DFT results

According to DFT-LDA, Na6SbBi (space group P-6m2) has a GH of 13.19 GPa, a Hill Young's modulus EH of 32.93 GPa, an elastic constant C11 of 45.49 GPa, an elastic constant C12 of 16.95 GPa and an elastic constant C13 of 4.76 GPa.

At the SevenNet-l3i5 (machine-learned potential) level, YTaO4 (space group Cmmm, orthorhombic) shows a GH of 72.21 GPa and a Hill Young's modulus EH of 190.0 GPa. In the lab, YTaO4 (P2/c) shows a Young's modulus of 182 GPa (film, nanoindentation).

According to MACE-MPA-0 (machine-learned potential), Co3Ag (space group Imm2, orthorhombic) has a GH of 44.05 GPa, a Hill Young's modulus EH of 120.7 GPa, a Voigt-Reuss-Hill Poisson ratio ν_VRH of 0.370, a polycrystalline longitudinal sound velocity of 4.815 km/s, a S-wave velocity of the polycrystalline material of 2.186 km/s and an elastic-constant Debye temperature TD of 313.5 K.

At the PET-OMat-S (machine-learned potential) level, PtPb4C4Sn (space group P3m1, trigonal) shows a GH of 19.04 GPa, a Hill Young's modulus EH of 52.89 GPa, an elastic constant C11 of 133.6 GPa, an elastic constant C12 of 41.02 GPa, an elastic constant C13 of 46.13 GPa and an elastic constant C33 of 191.3 GPa.

At the PET-OMAD-S (machine-learned potential) level, NbWC (space group P3m1) shows a GH of 97.19 GPa, a Hill Young's modulus EH of 258.2 GPa, an elastic constant C11 of 407.5 GPa, an elastic constant C12 of 150.1 GPa, an elastic constant C13 of 178.6 GPa and an elastic constant C33 of 425.9 GPa.

According to DFT (PBEsol), rock-salt PbTe (space group Fm-3m) has a GH of 27.27 GPa, a Hill Young's modulus EH of 68.04 GPa, an elastic constant C11 of 126.1 GPa, an elastic constant C12 of 4.31 GPa and an elastic constant C44 of 14.85 GPa. In experiments on it, the shear modulus is 21.1 GPa (rock salt, ultrasonic sound velocity), the Young's modulus is 56 GPa (cubic, polycrystal, 293 K, isotropic average from single-crystal data), the C11 is 107.95 GPa (single crystal, 303.2 K), the C12 is 7 GPa (single crystal, 300 K) and the C44 is 13 GPa (altaite, 298 K).

According to SevenNet-l3i5 (machine-learned potential), Cu2InAlTe4 (space group I-4, tetragonal) has a GH of 19.15 GPa, a Hill Young's modulus EH of 50.46 GPa, an elastic constant C11 of 62.06 GPa, an elastic constant C12 of 38.94 GPa, an elastic constant C13 of 38.15 GPa and an elastic constant C33 of 60.31 GPa.

According to DFT (PBEsol), alpha-quartz SiO2 has a GH of 38.53 GPa, a Hill Young's modulus EH of 83.40 GPa, an elastic constant C11 of 73.69 GPa, an elastic constant C12 of 8.31 GPa and an elastic constant C13 of 10.64 GPa. Experiment gives it a shear modulus of 45 GPa (quartz, isotropic polycrystalline average), a Young's modulus of 75.8 GPa (quartz, single crystal, whisker, 2-10 micron), a C11 of 87 GPa (α quartz, single crystal), a C12 of 6.98 GPa (α-quartz, 298 K, constant electric field) and a C13 of 11.91 GPa (alpha quartz, single crystal).

According to PET-OMAD-S (machine-learned potential), Mg3ZnO4 (space group R-3m) has a GH of 105.8 GPa, a Hill Young's modulus EH of 263.6 GPa and a relative energy vs. the Pm-3m polymorph of 6.22 meV/atom.

According to PET-OMat-S (machine-learned potential), CrZr4NbN6 (space group P-3m1, trigonal) has a GH of 127.6 GPa, a Hill Young's modulus EH of 325.5 GPa, an elastic constant C11 of 415.1 GPa, an elastic constant C12 of 149.9 GPa, an elastic constant C13 of 177.3 GPa and an elastic constant C33 of 340.3 GPa.

According to PET-OMat-S (machine-learned potential), NiAg2 (space group Immm) has a GH of 31.86 GPa, a Hill Young's modulus EH of 87.44 GPa, a Voigt-Reuss-Hill Poisson ratio ν_VRH of 0.372, a polycrystalline longitudinal sound velocity of 3.973 km/s, a S-wave velocity of the polycrystalline material of 1.793 km/s and an elastic-constant Debye temperature TD of 242.3 K.

At the DFT (PBEsol) level, Pb3S2Se (space group I4/mmm, tetragonal) shows a GH of 31.62 GPa, a Hill Young's modulus EH of 80.15 GPa, an elastic constant C11 of 98.11 GPa, an elastic constant C12 of 59.96 GPa and an elastic constant C13 of 14.21 GPa.

According to GFN1-xTB (tight binding), ZrV4N5 (space group R-3m, rhombohedral) (remark: doubtful: it relaxed to a cell whose proportions differ from the given one's by over 8%) has a GH of 82.06 GPa, a Hill Young's modulus EH of 214.3 GPa, an elastic constant C11 of 360.0 GPa, an elastic constant C12 of 198.8 GPa, an elastic constant C13 of 77.64 GPa and an elastic constant C33 of 279.0 GPa.

At the PET-OMat-S (machine-learned potential) level, Ga2AlPAs2 (space group Imm2) shows a GH of 41.25 GPa, a Hill Young's modulus EH of 102.6 GPa, a Voigt-Reuss-Hill Poisson ratio ν_VRH of 0.244, a Vickers hardness predicted by an empirical model of 6.229 GPa, a polycrystalline longitudinal sound velocity of 5.366 km/s and a S-wave velocity of the polycrystalline material of 3.123 km/s.

At the PET-OMat-S (machine-learned potential) level, TiMo3Ru4 (space group Cmmm) shows a GH of 111.8 GPa and a Hill Young's modulus EH of 292.1 GPa.

At the DFT (PBEsol) level, Sr2AlBiO6 (space group P4/mmm, tetragonal) shows a GH of 92.38 GPa, a Hill Young's modulus EH of 227.0 GPa, an elastic constant C11 of 290.2 GPa, an elastic constant C12 of 67.51 GPa, an elastic constant C13 of 72.34 GPa and an elastic constant C33 of 251.7 GPa.

According to spline MEAM (force field), R8 Si (remark: doubtful) has a GH of 83.36 GPa, a Hill Young's modulus EH of 214.1 GPa, a relative energy vs. the Cmcm polymorph of -35.09 meV/atom, a Voigt-Reuss-Hill Poisson ratio ν_VRH of 0.284, a Vickers hardness predicted by an empirical model of 12.59 GPa and a polycrystalline longitudinal sound velocity of 10.10 km/s. In experiments on Si (Fd-3m), the Young's modulus is 160 GPa (298 K) and the Poisson's ratio is 0.23 (substrate, approximate). In experiments on Si (cubic, Fd-3m), the longitudinal speed of sound is 8.98 km/s (0 K). In experiments on Si (diamond, Fd-3m), the Knoop hardness is 1150 kgf/mm² (300 K). In experiments on Si (phase not stated), the shear modulus is 66.5 GPa (isotropic average).

According to RPBE, wurtzite AlAs (space group P63mc) has a GH of 38.22 GPa, a Hill Young's modulus EH of 95.52 GPa, an elastic constant C11 of 119.5 GPa, an elastic constant C12 of 41.49 GPa and an elastic constant C13 of 28.76 GPa. In the lab, AlAs (F-43m) shows a shear modulus of 42.4 GPa and a Young's modulus of 116 GPa.

At the PET-OMat-S (machine-learned potential) level, Sc2InBN4 (space group P2/m, monoclinic) shows a GH of 47.49 GPa and a Hill Young's modulus EH of 122.5 GPa.

At the MACE-MPA-0 (machine-learned potential) level, CsCl-type RuSi shows a GH of 119.2 GPa, a Hill Young's modulus EH of 316.7 GPa, an elastic constant C11 of 548.8 GPa, an elastic constant C12 of 188.2 GPa and an elastic constant C44 of 89.78 GPa.

According to GFN1-xTB (tight binding), NaCl-type CuBr has a GH of 22.51 GPa, a Hill Young's modulus EH of 60.85 GPa, an elastic constant C11 of 107.0 GPa, an elastic constant C12 of 48.93 GPa and an elastic constant C44 of 18.97 GPa.

According to DFT (PBEsol), rock-salt SnSe has a GH of 32.62 GPa, a Hill Young's modulus EH of 82.03 GPa, an elastic constant C11 of 147.9 GPa, an elastic constant C12 of 10.57 GPa, an elastic constant C44 of 18.79 GPa and a Voigt-Reuss-Hill Poisson ratio ν_VRH of 0.257. Measurements on SnSe (Pnma) find a shear modulus of 9.7 GPa (ultrasonic pulse echo), a Young's modulus of 26.4 GPa (ultrasonic pulse echo) and a Poisson's ratio of 0.37 (ultrasonic pulse echo).

According to DFT (PBE), ZrGeO4 (space group P21) has a GH of 56.52 GPa, a Hill Young's modulus EH of 153.3 GPa, a Voigt-Reuss-Hill Poisson ratio ν_VRH of 0.356, a polycrystalline longitudinal sound velocity of 6.627 km/s and a S-wave velocity of the polycrystalline material of 3.135 km/s.

At the MACE-MPA-0 (machine-learned potential) level, Ta3Nb3Sn2 (space group Pmm2) shows a GH of 64.85 GPa and a Hill Young's modulus EH of 171.2 GPa.

At the PET-MAD-S 1.6 (machine-learned potential) level, SnSi5 (space group P3m1) shows a GH of 44.39 GPa, a Hill Young's modulus EH of 111.4 GPa, an elastic constant C11 of 138.5 GPa, an elastic constant C12 of 46.06 GPa, an elastic constant C13 of 38.22 GPa and an elastic constant C33 of 160.4 GPa.

According to PET-OMat-S (machine-learned potential), RhCo2Ni (space group P4/mmm, tetragonal) has a GH of 98.41 GPa, a Hill Young's modulus EH of 233.1 GPa, an elastic constant C11 of 294.4 GPa, an elastic constant C12 of 12.83 GPa, an elastic constant C13 of 80.95 GPa and an elastic constant C33 of 177.0 GPa.

At the MACE-MPA-0+D3(BJ) (machine-learned potential) level, Mg3Zn4O7 (space group Imm2) shows a GH of 42.39 GPa, a Hill Young's modulus EH of 114.9 GPa, a Voigt-Reuss-Hill Poisson ratio ν_VRH of 0.355, a polycrystalline longitudinal sound velocity of 6.546 km/s, a S-wave velocity of the polycrystalline material of 3.102 km/s and an elastic-constant Debye temperature TD of 453.6 K.

At the SevenNet-l3i5 (machine-learned potential) level, InGa4N5 (space group Imm2, orthorhombic) shows a GH of 79.21 GPa and a Hill Young's modulus EH of 204.3 GPa.

According to CHGNet 0.3.0 (machine-learned potential), HfZrGeO6 (space group P3m1, trigonal) has a GH of 66.70 GPa, a Hill Young's modulus EH of 183.3 GPa, an elastic constant C11 of 317.0 GPa, an elastic constant C12 of 187.7 GPa, an elastic constant C13 of 219.6 GPa and an elastic constant C33 of 302.6 GPa.

At the PET-OMat-S (machine-learned potential) level, Ta5P6 (space group P6_3/mcm, hexagonal) shows a GH of 61.39 GPa, a Hill Young's modulus EH of 153.6 GPa, an elastic constant C11 of 177.8 GPa, an elastic constant C12 of 68.14 GPa, an elastic constant C13 of 74.67 GPa and an elastic constant C33 of 138.3 GPa.

At the DFT (PBEsol) level, BaPbZr2O6 (space group P4/mmm, tetragonal) shows a GH of 87.43 GPa, a Hill Young's modulus EH of 223.2 GPa, an elastic constant C11 of 320.7 GPa, an elastic constant C12 of 91.56 GPa and an elastic constant C13 of 87.04 GPa.

At the MACE-MPA-0 (machine-learned potential) level, ZrOS (space group P2_13, cubic) shows a GH of 51.82 GPa, a Hill Young's modulus EH of 138.4 GPa, an elastic constant C11 of 204.2 GPa, an elastic constant C12 of 108.3 GPa, an elastic constant C44 of 54.59 GPa and a Voigt-Reuss-Hill Poisson ratio ν_VRH of 0.336.